Calculated properties

| crystal | symmetry | system | functional | remark | result | expt. |
|---|---|---|---|---|---|---|
| niobium phosphide | P$\bar{6}$m2 | (0001) in-plane biaxial strain of +0.5% | GGA-PBE | without LO-TO splitting | highest optical phonon frequency at Γ 356 cm^-1 | unstrained NbP (non-centrosymmetric body-centred tetragonal (NbAs type), I41md): highest zone-centre phonon = 389.2 cm⁻¹ (single crystal, 300 K, polarized micro-Raman) |
| Al$_{6}$NbTa | P4/mmm | under biaxial strain of +1% in the (001) plane, other dimensions fixed | TPSS | - | calculated energy gap 0.00 eV | - |
| SnSi$_{3}$Ge$_{4}$ | I$\bar{4}$2m | under +1.2% shear between [001] and [110] | GGA-PBE | - | total energy per atom referenced to zero strain 0.618 meV per atom; stress in shear 0.689 GPa | - |
| ZnCu$_{2}$GeTe$_{4}$ | I$\bar{4}$2m | +1.5% uniaxial strain parallel to [001] | PET-OMat-S (machine-learned potential) | - | mean atomic volume 28.1 A^3/atom | - |
| Al$_{2}$SiGeO$_{7}$ | Cm | - | GGA-PBEsol | - | electron band mass 0.44 m₀ | - |
| HfZrPb$_{2}$O$_{6}$ | Pmm2 | (001) in-plane biaxial strain of -2% | rSCAN | doubtful | harmonic mean of the directional hole effective masses 0.558 m₀ | - |
| NiPtCoCu | Pmmm | - | LDA | - | ρ$_{calc}$ 13.51 g/cm3; average nearest-neighbor distance 2.529 Å; lattice constant a 3.562 Å; unit-cell edge length b 3.592 Å; c-axis length 3.615 Å; average distance from the Cu site to its 12 nearest neighbors 2.538 Å | - |
| SnFeBa$_{2}$O$_{6}$ | P4/mmm | uniaxial ε_[001] = -2.25%, ε$_{⊥}$ = 0 | GGA-PBE | - | magnetic moment per atom 0.37 Bohr magnetons per atom | - |
| tetragonal strontium carbide | I4/mmm | - | PET-OMAD-S (machine-learned potential) | without LO-TO splitting | highest optical phonon frequency at Γ 1856 cm^-1 | highest zone-centre phonon = 1850 cm⁻¹ (powder) |
| Bi<sub>2</sub>FeAlO<sub>6</sub> | R-3 | under biaxial strain of -1% in the (0001) plane | r²SCAN | - | magnetic moment per atom 0.50 Bohr magnetons per atom | - |
| Ti$_{6}$BC$_{3}$ | Amm2 | - | PET-OMat-S (machine-learned potential) | - | lowest Γ-point phonon frequency excluding acoustic modes (imaginary reported as negative) 215.7 cm^-1 | - |
| Al$_{3}$GaIn$_{2}$N$_{6}$ | Cm | +2.4% uniaxial strain parallel to [100] | PBE+D3(BJ) | - | calculated energy gap 1.49 eV | - |
| LaSb$_{2}$As$_{3}$ | P$\bar{6}$m2 | - | LDA | - | lowest Γ-point phonon frequency excluding acoustic modes (imaginary reported as negative) 23.06 cm^-1 | - |
| Ga2CS | P3m1 | +3% biaxial strain in the (0001) plane, other dimensions held | r²SCAN | - | total energy per atom referenced to zero strain 24.59 meV per atom; ⟨σ$_{∥}$⟩ (tension positive) 7.604 GPa | - |
| ZnCdSe$_{2}$ | P3m1 | - | r²SCAN | - | calculated lowest direct bandgap 1.130 eV | ZnCdSe2 (alloy, F-43m): band gap = 2.1 eV (experimental value quoted from Adachi's 2009 compilation) |
| Sn$_{3}$Ag$_{12}$Sb | Pmm2 | uniaxial ε_[100] = -4.5%, ε$_{⊥}$ = 0 | r²SCAN | - | N(E) within ~0.4 eV of E$_{F}$ 0.235 states/eV per atom; total energy per atom referenced to zero strain 18.72 meV per atom; uniaxial tensile stress (negative in compression) -7.570 GPa | - |
| Sc2GeSiO7 | C2/m | C2/m order with 100% unlike pairs | SevenNet-0+D3(BJ) (machine-learned potential) | - | bulk modulus K 143 GPa | - |
| Cu2PF | R-3m | at 4 GPa | PET-MAD-S 1.6 (machine-learned potential) | doubtful: it relaxed to a cell whose proportions differ from the given one's by over 8% | mean atomic volume 12.0 A^3/atom | - |
| NbHf$_{4}$N$_{5}$ | I4/mmm | - | RPBE | - | calculated energy gap 0.00 eV | - |
| LuYSc$_{2}$O$_{6}$ | Pm | - | MACE-MPA-0 (machine-learned potential) | - | G$_{Hill}$ 60.30 GPa; Young's modulus E in the Hill approximation 159.2 GPa; Poisson's ratio from the Hill-averaged bulk and shear moduli 0.320; longitudinal sound speed in the polycrystalline material 6.433 km/s; transverse acoustic velocity v$_{T}$ in polycrystalline form 3.311 km/s; Θ$_{D}$ (elastic) 462.7 K | - |
| PdNi$_{3}$ | P$\bar{6}$m2 | - | GGA-PBE | - | mean atomic volume 12.2 A^3/atom | - |
| ScYN$_{2}$ | C2/m | - | HSE | doubtful: the step to a band edge, which was taken from another method's bands, may not hold here | calculated energy gap 0.93 eV | - |
| lithium hexafluoromanganate(IV) | P$\bar{3}$m1 | - | GGA-PBE | - | calculated energy gap 2.36 eV | - |
| TiO2(B) | C2/m | +1% uniaxial strain along [010] | GGA-PBE | - | longest Ti–X distance (X = first-shell neighbor) 2.154 Å; avg. transverse strain ε$_{T}$ -0.306 % | - |
| Pd$_{2}$MnSb | P4/mmm | AFM stacking of FM (001) layers | PW91 | - | N(E) within ~0.4 eV of E$_{F}$ 0.501 states/eV per atom; largest local magnetic moment (spin contribution) 3.810 μ_B | Pd2MnSb (Fm-3m): ordered moment = 4.4 μB (for Mn, magnetic and neutron diffraction study) |
| Pb2TiNbO6 | P4/mmm | +1.5% shear strain between [100] and [001] | PET-OMat-S (machine-learned potential) | - | total energy per atom referenced to zero strain 0.613 meV per atom; stress in shear 0.978 GPa | - |
| BaSrZr<sub>2</sub>Se<sub>6</sub> | P-6m2 | - | PET-OMat-S (machine-learned potential) | - | mean atomic volume 28.4 A^3/atom | - |
| MoWSe4 | P-3m1 | -1.2% uniaxial strain along [11-20] | HSE06@PBE | - | calculated energy gap 1.20 eV | Mo0.5W0.5Se2 (monolayer, P63/mmc): optical gap = 1.63 eV (monolayer, 12 K, photoluminescence) |
| AlB3N4 | Imm2 | - | GFN1-xTB (tight binding) | doubtful: it relaxed to a cell whose proportions differ from the given one's by over 8% | electron band mass 1.39 m₀ | - |
| W3MoO12 | Cm | at 2.5 GPa | r²SCAN | - | calculated energy gap 1.48 eV | - |
| AlInN$_{2}$ | P3m1 | - | GGA-PBE | - | ρ$_{calc}$ 5.318 g/cm3; average nearest-neighbor distance 1.967 Å; lattice constant a 3.336 Å; c-axis length 5.500 Å; shortest interatomic distance involving In 2.115 Å | - |
| TiZrMg$_{2}$O$_{6}$ | R3 | - | SevenNet-0 (machine-learned potential) | - | elastic constant C$_{44}$ 63.69 GPa; Poisson's ratio from the Hill-averaged bulk and shear moduli 0.308; longitudinal sound speed in the polycrystalline material 7.466 km/s; transverse acoustic velocity v$_{T}$ in polycrystalline form 3.930 km/s; Θ$_{D}$ (elastic) 584.8 K | - |